Simulation summary

| compound | space group | system | theory | remark | result | expt. |
|---|---|---|---|---|---|---|
| NiCoMn2Sb2 | R3m | - | PBE | doubtful: the average over energy may be far from the value at the Fermi level itself, and can even change the other way | DOS near EF (about ±0.2 eV) 0.405 states/eV per atom; spin polarization near the Fermi level 83.63 % | - |
| PdCo6 | P-3m1 | - | MEAM (force field) | without LO-TO splitting | highest phonon wavenumber at q = 0 (without LO–TO splitting) 320 cm⁻¹ | - |
| FeRuBi2O6 | C2/m | at 4.5 GPa | HSE03 | - | calculated energy gap 0.0 eV | - |
| ordered W0.5Mo0.5N | P3m1 | P3m1 order with 6% unlike pairs | SCAN | - | calculated energy gap 0.0 eV | - |
| ZrBa2Te4 | I4/mmm | -0.8% biaxial strain in the (001) plane | PBE | - | energy relative to the unstrained structure 1.236 meV per atom; average in-plane stress (tensile positive) -0.608 GPa | - |
| delta2-MoN | - | +1.6% biaxial strain in the (11-20) plane | PBEsol | - | out-of-plane strain ε⊥ for the (11-20) orientation -1.126 % | - |
| Ti4GaC2Bi | P-6m2 | - | PET-OMat-S (machine-learned potential) | - | second-order elastic constant C44 65.50 GPa | - |
| TiAs | Fm-3m | - | AM05 | - | DOS near EF (about ±0.2 eV) 0.745 states/eV per atom; ⟨vF⟩ 4.498 10⁵ m/s; G_VRH 67.73 GPa; Young's modulus E in the Hill approximation 172.7 GPa; second-order elastic constant C11 310.8 GPa; second-order elastic constant C12 36.24 GPa | - |
| GeHf2N4 | I-42d | - | PBE | - | atomic volume 13 Å³ per atom | - |
| CoAs2 | P2_1/c | - | PBEsol | - | atomic volume 15 Å³ per atom | volume 15.42 Å³/atom (diffraction) |
| gamma-CuTi | P4/nmm | at 8 GPa | PBEsol | - | DOS near EF (about ±0.2 eV) 0.585 states/eV per atom; ⟨vF⟩ 3.917 10⁵ m/s | - |
| In2GaBN4 | Cm | at 4 GPa | LDA | - | calculated Eg^dir 0.440 eV | - |